Simulation summary

Ga5Co4Mn in P4/mmm by r²SCAN+DMFT at 600 K with a fixed double counting, paramagnetic -> DMFT bandgap Eg in the PM phase 0.0 eV, maximum DMFT instantaneous local moment √⟨m_z²⟩ 2.90 Bohr magnetons, largest screened local moment along one axis from paramagnetic DMFT 2.40 Bohr magnetons
Na3BS3 in C2/c by r2SCAN -> volume per atom 20 Å3/atom; vs expt.: volume 20.90 Å³/atom (diffraction)
Ga-1212 (GaCu2YSr2O7) by PBEsol+DMFT at 600 K, paramagnetic -> DMFT instantaneous local magnetic moment 0.914 Bohr magnetons, long-lived local magnetic moment (DMFT) 0.77 Bohr magnetons
SnVO2 in R-3m by r2SCAN -> theoretical E_gap 0.0 eV
B2 CoTi(110) slab by r2SCAN -> work function 4.2 eV
SrZnAsF in P4/nmm by r²SCAN+rVV10 -> G-modulus 37 GPa, modulus of elasticity in tension 92 GPa
half-Heusler MgLiAs by r2SCAN -> G-modulus 41 GPa, modulus of elasticity in tension 97 GPa
ZrIrSi in Pnma by r2SCAN -> volume per atom 16 Å3/atom
Cr2(PO4)(P2O7) in Cc, (100) surface by r2SCAN -> surface energy γ 0.4 J m⁻²
L12-ordered Pt3Co by PBEsol+DMFT at 600 K with a fixed double counting -> magnetic-ion PDOS normalized to the total DOS at the poorer DMFT gap edge (0 when the gap is absent or determined by a wide band) 0.00 %
MgCu2SiSe4 in Pmn2_1 by r²SCAN+rVV10 -> total magnetic moment per atom 0.0 μ_B/atom
Co2As in Amm2 by PBEsol+DMFT at 600 K with a fixed double counting -> magnetic-ion PDOS normalized to the total DOS at the poorer DMFT gap edge (0 when the gap is absent or determined by a wide band) 0.00 %
Mg2SeS in R3m by r2SCAN -> density ρ 2.71 g cm⁻³, energy above the lowest-energy combination of other phases 28 meV atom⁻¹, atomisation energy per atom 3.77 eV/atom
Mn2GeI6 in P-31m by r²SCAN+U+rVV10 -> magnetization 0.00 T, energy by which FM order is favored over the best competing order -1 meV per magnetic atom
AlTeI(010) slab in Pnnm by r2SCAN -> surface energy γ 0.0 J m⁻²
arsenopyrite-type RuSbTe by r²SCAN+rVV10 -> volume per atom 22 Å3/atom
ZrNb2C2 in C2/c, (10-1) surface by r2SCAN -> surface energy γ 1.9 J m⁻²
Mn2FeB2 in P4/mbm, (221) surface by r2SCAN -> surface energy γ 2.9 J m⁻²
CrMn2SbO6 in P2_1/c by r²SCAN+U -> enthalpy of formation -2.0 eV/atom
HoAlO3 in Pnma, (121) surface by r²SCAN+U -> surface energy γ 1.7 J m⁻²
rock-salt BaTe in Fm-3m by r2SCAN -> theoretical lowest direct bandgap 2.36 eV
LaTl2Br5(001) slab in Pnma by r2SCAN -> surface energy γ 0.2 J m⁻²
CuSc2Si3(102) slab in Fmmm by r2SCAN -> surface energy γ 1.3 J m⁻²
SnAgTb in P6_3mc by r2SCAN -> volume per atom 24 Å3/atom